DFT results

According to r2SCAN, zinc-blende boron monophosphide has a formation energy from the elements of -0.48 eV atom⁻¹. In experiments on it, the formation enthalpy is -115.5 kJ/mol, or -0.5984 eV/atom (298 K, fluorine combustion calorimetry).
According to r2SCAN, against HSE06's band edges, an interstitial hydrogen atom in BrMgNa2Sb (P4/nmm, No. 129) has a donor ionization energy ΔE_D from the conduction band edge of 1.11 eV, an E_A − E_V of 0.63 eV, an ionisation energy of the defect's deepest level with respect to the closer band edge of 0.63 eV and a defect formation energy of interstitial hydrogen in the +1 charge state for E_F at the top of the valence band of 1.17 eV.
According to r2SCAN, ScHf3ZrC2N3 (Cmmm) has an atomic volume of 12.0 Å³ per atom.
According to PBEsol, the (100) surface of Ge3Pa4 (I-43d, No. 220) (remark: perhaps lowered by a distortion) has a surface energy γ of 1.54 J m-2.
At the r2SCAN level, Ba7Cl2F12 (P-6) shows a D_calc of 5.13 g/cc, an energy relative to competing phases of 2 meV/atom and a cohesive energy of 5.33 eV atom⁻¹.
At the r2SCAN level, Ir3Si2 (P-3m1, No. 164) shows a shear modulus G of 115 GPa and a modulus of elasticity of 301 GPa.
According to r2SCAN, the (111) surface of cubic disilver oxide has an ionization potential of 5.27 eV.
At the r2SCAN level, Ag2LiO4V (I-42m, No. 121) shows a D_calc of 5.33 g/cc, an energy relative to competing phases of 30 meV/atom and a cohesive energy of 4.58 eV atom⁻¹.
According to r2SCAN+rVV10, BiCaNa3O5 (C2/m, No. 12) has a calculated electronic band gap of 1.96 eV.
According to HSE06, K2PdS12Si5 (C2/m, No. 12) has a calculated smallest valence-to-conduction band separation at the same k-point of 2.62 eV.
According to HSE06, CuAlGeSiP4 (I-4) has a calculated smallest valence-to-conduction band separation at the same k-point of 1.71 eV and a calculated band-gap energy (incl. SOC) of 1.47 eV.
According to r2SCAN+rVV10, PdO2 (C2/m) has a formation energy from the elements of -0.48 eV atom⁻¹.